Calculated properties

| compound | space group | case | theory | remark | result | expt. |
|---|---|---|---|---|---|---|
| I1 La1 | P63/mmc | - | RPBE | the structure isn't fully relaxed; without dispersion, so weakly bound layers or chains may lie too far apart | lattice constant a 4.023 Å; lattice constant c 9.897 Å | a = 3.929, c = 9.712 Å (diffraction) |
| amorphous indium gallium zinc oxide (In:Ga:Zn = 5:1:6 in atomic ratio) with interstitial oxygen | - | at a site where it rests at charge 0 as a peroxide ion, with O bonded to Zn at 2.05 Å, Zn at 2.16 Å, In at 2.22 Å, and O bonded to Zn at 1.94 Å, Zn at 2.24 Å, In at 2.32 Å, Zn at 2.46 Å | HISS | a learned potential made the glass; not checked against measurements, and a related check on crystals missed; a single hole may be bound too weakly; one site in one model | transition level below conduction band (0/-1) 0.57 eV; transition level below conduction band (-1/-2) 1.62 eV; transition level above valence band (0/-1) 2.45 eV; transition level above valence band (-1/-2) 1.40 eV | - |
| InGaZnO4 quenched into the amorphous state at 270 K ps⁻¹ | - | O atom (bonded to 1 In, 1 Ga and 2 Zn at 1.87 to 2.26 Å), melt-quench model no. 2, without defects | r2SCAN meta-GGA | such values missed their lab check; a learned potential made the glass; the sign means little, as η is near 1 | quadrupole coupling C_Q of ¹⁷O -1.28 MHz; field-gradient asymmetry η 0.93 | - |
| amorphous InGaZnO_x (In/Ga/Zn molar ratio 1/3/6) | - | Ga atom (bonded to 4 O; 3.76 Å from the defect) at an O vacancy (charge +2; the missing O was bonded to 1 Ga and 3 Zn; nearest metals Zn at 2.1 Å, Zn at 2.4 Å, Ga at 2.5 Å, Ga at 2.9 Å and Zn at 3.2 Å) | r2SCAN meta-GGA | not checked against measurements; a learned potential made the glass; the structure isn't a minimum in HSE06; includes a lasting rearrangement of the glass; without the cell's charged background, about 0.2 eV higher per unit of positive charge; with the core hole its sign may differ | initial-state Ga 1s binding-energy shift (relative to its element's mean in the defect-free film) -0.34 eV; initial-state Ga 1s binding-energy shift (relative to the same atom without the defect) -0.15 eV | - |
| WF6 adsorbed on amorphous SiO2 with 4.1 F per nm² | - | coverage 0.69 per nm², intact | ωB97M-V//r2SCAN+rVV10 | not checked against measurements; one small patch, and a learned potential made the glass; the surface is metastable, as it has a lower form | adsorption energy (negative if bound) -0.49 eV | - |
| HF(ads) → F(ads) + H(ads) on Mo(321) with 10.8 F atoms per nm² preadsorbed | - | simulation cell of 1.11 nm² in the surface plane | harmonic transition-state theory on r2SCAN+rVV10//rev-vdW-DF2 | the same calculation in rev-vdW-DF2 missed its lab check on clean surfaces' barriers; the barrier may be too high, as the path starts above the reactants' lowest state | log10 of the forward rate constant in s⁻¹ (200 °C) 6.9; log10 of the forward rate constant in s⁻¹ (300 °C) 7.8; log10 of the forward rate constant in s⁻¹ (400 °C) 8.4; log10 of the backward rate constant in s⁻¹ (300 °C, per site at unit coverages) 0.8; log10 of the reaction probability per collision from the gas (300 °C, if the layer doesn't block it) -3.8 | - |
| bare Cu2O(111) surface | - | ordered monolayer of the alcohol C10H5F17O (R-OH → RO* + H*, R = 1H,1H,2H,2H-perfluorodecyl, H* on a surface anion), 2.15 molecules/nm², 2 per cell | optB88-vdW on rev-vdW-DF2 geometries | not checked against measurements; a non-stoichiometric surface may be more stable; protons moved, so the layer isn't quite the equation's product; includes a rearrangement of the surface | reaction energy per molecule (from the uncoated surface and the gas, negative if favourable) -2.22 eV | - |
| aminated monoclinic-phase HfO2(001) whose surface holds 3.8 bridging NH2 and 3.8 bridging OH per nm² | - | etch step *Hf + *NH2 + HF(g) → *Hf-F + NH3(g) (HF turning NH2 into NH3), lateral cell area of 1.06 nm² | r2SCAN+rVV10 | not checked against measurements; a better way to the gas may need less; the surface is metastable, as it has a lower form | desorption energy of the gaseous product 1.24 eV | - |
| amorphous TiO2 with 4.1 OH per nm² | - | reaction Mo(MeCp)(CO)2(NO) → Mo(CO)2(NO)* + MeCp* (Mo(MeCp)(CO)2(NO) = dicarbonyl(methylcyclopentadienyl)(nitrosyl)molybdenum), 1.46 nm² cell, gas at 10 Pa | transition-state theory on HSE06-D3(BJ)//r2SCAN+rVV10 | r2SCAN+rVV10 missed its lab check on sticking probabilities; a lower path may exist; one patch of a glass that a learned potential made; the saddle may be that of another motion; with estimated vibrations | log10 of the rate constant of the reaction from the adsorbed state in s⁻¹ (250 °C) -5.8 | - |
| Sc(C2H5)Br2(ads) → ScBr2(ads) + C2H5(ads) on mixed-terminated (Al/Sc) Al3Sc(111) | - | - | rev-vdW-DF2 | this method puts whole depositions too far uphill | reaction energy (each species adsorbed separately) 0.11 eV | - |
| Ti | P63/mmc | (01-16) surface, unreconstructed, vicinal to (0001) | LDA on rescaled PBEsol geometries | not checked against measurements | work function 4.10 eV | Ti (hcp, P63/mmc): work function 4.17 eV (298.15 K) |
| gaseous RuCl2(CO)3 | - | name: tricarbonyldichlororuthenium | binary-encounter-Bethe (BEB) theory on Hartree-Fock orbitals with an ωB97M-V threshold | not checked against measurements; Hartree-Fock's electronic state may differ from DFT's | total electron-impact ionization cross section at 10 eV 0.0315 Å²; total electron-impact ionization cross section at 12 eV 0.607 Å²; total electron-impact ionization cross section at 15 eV 2.38 Å²; total electron-impact ionization cross section at 20 eV 5.53 Å²; total electron-impact ionization cross section at 30 eV 11.1 Å²; total electron-impact ionization cross section at 50 eV 16.2 Å² | - |
| nitrogen incorporated in place of oxygen in an amorphous In-Zn-O network (In-to-Zn ratio of 2 to 1) | - | at an O site originally bonded to Zn at 1.87 Å, In at 2.04 Å, Zn at 2.05 Å | r2SCAN meta-GGA | a learned potential made the glass; not checked against measurements, and a related check on crystals missed; the RPA puts such levels lower in energy; one site in one model; in a larger cell the conduction band may take its electrons | transition level below conduction band (+1/-1) 0.05 eV | - |
| first intermediate in the aqueous cleavage of the Si-O bond of SiF3-OSiF3 (a cluster model of SiO2) by F⁻ | - | 3 further explicit waters, etchant at 1 mol/L, associative path; at this point: adduct | B3LYP-D4/C-PCM | - | Si-O distance (bond to the leaving group) 1.671 Å | - |
| Nb1 Si2 | P6222 | ideal stoichiometry | PBEsol + transition-state theory with r2SCAN vibrations | the same calculation in r2SCAN missed its lab check on diffusion in compounds; a lower path may exist | Arrhenius activation energy at 300 °C of the net-transport (not tracer) diffusivity of whole formula units (in the basal plane) 6.55 eV; log10 of the net-transport (not tracer) diffusivity of whole formula units in cm²/s at 100 °C (in the basal plane) -88.0; log10 of the net-transport (not tracer) diffusivity of whole formula units in cm²/s at 300 °C (in the basal plane) -57.0; log10 of the net-transport (not tracer) diffusivity of whole formula units in cm²/s at 400 °C (in the basal plane) -48.5 | - |
| the product complex of the gas-phase reaction RuCp2 + SiF(OSiH3)3 → RuCpF + Si(OSiH3)3(cyclo[CHCHCHCHCH]) | - | singlet; second reactant: a molecular model of a fluoride; surface modeled: silica | ωB97X-D3(BJ) | - | Ru-C distance (bond that the reaction breaks) 2.15 Å; Ru-C Mayer bond order (bond that the reaction breaks) 2.29; Si-F distance (bond that the reaction breaks) 2.21 Å; Si-F Mayer bond order (bond that the reaction breaks) 0.20; Ru-F distance (bond that the reaction forms) 2.07 Å; Ru-F Mayer bond order (bond that the reaction forms) 0.33 | - |